First-principles data

formula, space group, lab value, method, volume [Å³ per atom]
CuCd2(PO4)2, #2, "volume 12.51 Å³/atom (295 K, diffraction)", DFT (PBE), 13.3
ZnAl2S4, Fd-3m, volume 17.88 Å³/atom (diffraction), DFT (PBEsol), 17.7
CaPt2AuSi, P4/nmm, -, DFT (r2SCAN), 18.4
Rb2CuAuBr6, #139, -, r²SCAN+rVV10, 30.2